Calculated properties

crystal; space group; lab value; theory; result
SrNiF6; #166; volume = 12.02 Å³/atom (diffraction); r²SCAN+U; volume 12.1 Å³ per atom
WSe2: monolayer WSe2 with 2 O and 1 H added, and 1 Se removed, structure e1ad35; -; -; PBEsol; net change in energy since the start 0.12 eV